Experimentally, GeSe (Pnma) has a smallest direct gap of 1.15 eV (single crystal, room-temperature absorption). According to r²SCAN+rVV10, α-GeSe [Pnma] has a calculated smallest direct gap of 1.025 eV.